Calculated properties

Within PBE, HfN in Fm-3m (on the lattice of TiN) (remark: without LO-TO splitting) is found to have a highest zone-center phonon of 671 cm-1.

rhombohedral germanium monosulfide (GeS) in R3m, no. 160 (-3% (0001) biaxial strain) was studied in rev-vdW-DF2 (remark: without LO-TO splitting), where its highest zone-center phonon equals 235 cm-1.

Within PBE, hexagonal Cu2TeSe in P-6m2, no. 187 ((0001) biaxial strain, ε∥ = -3%, ε⊥ = 0) (remark: without LO-TO splitting) is found to have a highest zone-center phonon of 182 cm-1.

rutile GeO2 in P42/mnm (at 6 GPa) was studied in PBEsol+D3(BJ) (remark: without LO-TO splitting), where its highest zone-center phonon equals 883 cm-1. When GeO2 (rutile-type, P42/mnm) at ambient pressure is measured, the highest zone-centre phonon is 873 cm⁻¹ (300 K, micro-Raman spectroscopy).